Benchmark for RbNb3VCl11 (Pnma)

Volume. Calculations give 24.18 Å³/atom with r2SCAN+U. Measurements give 23.35 Å³/atom (293 K, diffraction).